r2SCANh gives Sr8Bi11TaO38 (space group P2, No. 3) a cell volume per atom of 15.6 Å^3/atom.

r2SCAN+rVV10 predicts that AgCuCdGeSe4 (space group I-4, No. 82) has a cell volume per atom of 24.3 Å^3/atom.

r2SCAN+rVV10 predicts that Sr3Pd3Sn (space group Cmcm, No. 63) has a cell volume per atom of 25.9 Å^3/atom.

hybrid DFT (HSE06) predicts that K6MgO4 (space group P63mc, No. 186) has a cell volume per atom of 18.7 Å^3/atom.

DFT (r2SCAN) gives V9Fe3Ga4 (space group Pm, No. 6) a cell volume per atom of 13.0 Å^3/atom.

r2SCANh predicts that Hg2AuAlSe4 (space group I-42m, No. 121) has a cell volume per atom of 26.6 Å^3/atom.

DFT (PBEsol) gives CaScSb (space group I4/mmm) a cell volume per atom of 26.6 Å^3/atom.

r2SCAN+rVV10 predicts that Cs2GeTe4 (space group Pnma) has a cell volume per atom of 39.7 Å^3/atom.

DFT (r2SCAN) gives YMg3V4O12 (space group R3, No. 146) (ISPIN = 1) a cell volume per atom of 9.8 Å^3/atom.

r2SCAN+rVV10 gives CsK2 (space group P63/mmc, No. 194) a cell volume per atom of 89.7 Å^3/atom. When it is measured, the volume is 87.50 Å³/atom (diffraction).

r2SCAN+rVV10 predicts that Y2CuTe (space group Cmcm, No. 63) has a cell volume per atom of 25.3 Å^3/atom.

r2SCAN+rVV10 gives YReB4 (space group Pbam) a cell volume per atom of 10.3 Å^3/atom.

DFT (r2SCAN) predicts that Ti4N5 (space group C2/m, No. 12) has a cell volume per atom of 10.3 Å^3/atom.

r2SCAN+rVV10 gives BaGa2Se4 (space group Fddd) a cell volume per atom of 28.6 Å^3/atom.

DFT (PBEsol) gives La2Al17 (space group R-3m, No. 166) a cell volume per atom of 18.3 Å^3/atom.

r2SCANh predicts that Bi7Cd16AlSb8O48 (space group R3, No. 146) has a cell volume per atom of 13.4 Å^3/atom.

DFT (r2SCAN) gives LiSi2N3 (space group Cmc21) a cell volume per atom of 9.7 Å^3/atom.

DFT (r2SCAN) predicts that NiRhBe2 (space group Fm-3m, No. 225) has a cell volume per atom of 9.7 Å^3/atom.

r2SCAN+rVV10 predicts that Al2Ge2O7 (space group C2/c, No. 15) has a cell volume per atom of 11.3 Å^3/atom. As measured, Al2Ge2O7 (C2/c) has a volume of 11.39 Å³/atom (diffraction).

r2SCAN+rVV10 predicts that Nb9O21(AsO4) (space group C2, No. 5) has a cell volume per atom of 13.4 Å^3/atom.

hybrid DFT (HSE06) gives Sr16Sc7GaW8O48 (space group P-1, No. 2) a cell volume per atom of 12.8 Å^3/atom.

DFT (r2SCAN) gives V6GaSi (space group Pm-3) a cell volume per atom of 13.1 Å^3/atom.

hybrid DFT (HSE06) gives ordered Ag2In0.125Ga0.875BSe4 (space group I-4, No. 82) a cell volume per atom of 22.3 Å^3/atom.

r2SCAN+rVV10 predicts that Pb3SnTe4 (space group P4/mmm, No. 123) has a cell volume per atom of 33.8 Å^3/atom.